Within PW91, Mg2ZrGeO6 in Pmm2, No. 25 is found to have an electron effective mass of 0.40 m_e. Within CHGNet 0.3.0 (machine-learned potential), bcc Mo (under 1.5 GPa pressure) is found to have a volume of 15.8 Å³/atom. Experiment gives Mo (Im-3m) at ambient pressure a volume of 15.57 Å³/atom (diffraction). NaAuO in Pnma, No. 62 (under 8 GPa pressure) was studied in revPBE+D3(BJ), where its density of states within about 0.4 eV of the Fermi level equals 0.161 states/eV per atom. K2BiNbO6 in Pmm2, No. 25 was studied in MACE-MPA-0 (machine-learned potential), where its formation energy equals -1.91 eV/atom. Rh in Fm-3m was studied in SevenNet-l3i5 (machine-learned potential), where its longitudinal speed of sound in a polycrystal equals 5.808 km/s, its transverse speed of sound in a polycrystal equals 2.917 km/s and its elastic Debye temperature equals 401.8 K. In experiments on Rh (Fm-3m), the longitudinal speed of sound is 6 km/s (polycrystal), the transverse speed of sound is 3470 m/s and the Debye temperature is 480 K (0 K). rock-salt ZrO in Fm-3m was studied in r2SCAN, where its density of states within about 0.2 eV of the Fermi level equals 0.470 states/eV per atom. Within LDA, SnCuO2 in P4mm is found to have a volume of 14.8 Å³/atom. rutile-type TaO2 (+1% biaxial (001) strain at constant perpendicular cell length) was studied in PBE, where its density of states within about 0.2 eV of the Fermi level equals 0.403 states/eV per atom, its energy relative to the unstrained cell equals 4.060 meV/atom and its mean in-plane stress, positive in tension equals 5.702 GPa. Within PBEsol, ScVSi2 in Pmc21, No. 26 (+3% uniaxial deformation along [001]) is found to have a volume of 15.2 Å³/atom. NbW2MoS8 in P3m1, No. 156 (+1.6% biaxial strain parallel to (0001)) was studied in PBE+D3(BJ), where its volume equals 18.1 Å³/atom. In3Al in P4/mmm was studied in PET-OMAD-S (machine-learned potential), where its formation energy equals 0.09 eV/atom. Within PBEsol, W3Ti in Cmmm, No. 65 is found to have a density of states within about 0.2 eV of the Fermi level of 0.766 states/eV per atom, a mean Fermi velocity of 4.733 10⁵ m/s, a Drude plasma energy (mean over directions) of 6.556 eV and a resistivity times mean free path, ρλ (mean over directions) of 7.530 10⁻¹⁶ Ω m². Al2GaP3 in Cm, No. 8 was studied in PET-OMat-S (machine-learned potential), where its formation energy equals -0.56 eV/atom. LiCdPtSn in F-43m was studied in PBEsol+SOC, where its theoretical band gap equals 0.00 eV. Within LDA (VWN), TiN in I4/mmm, No. 139 is found to have a density of states within about 0.2 eV of the Fermi level of 0.648 states/eV per atom, a mean Fermi velocity of 3.629 10⁵ m/s and a largest spin moment on one atom of 0.000 μB. CsScF4 in I-4m2, No. 119 was studied in PBEsol (remark: doubtful), where its volume equals 20.3 Å³/atom.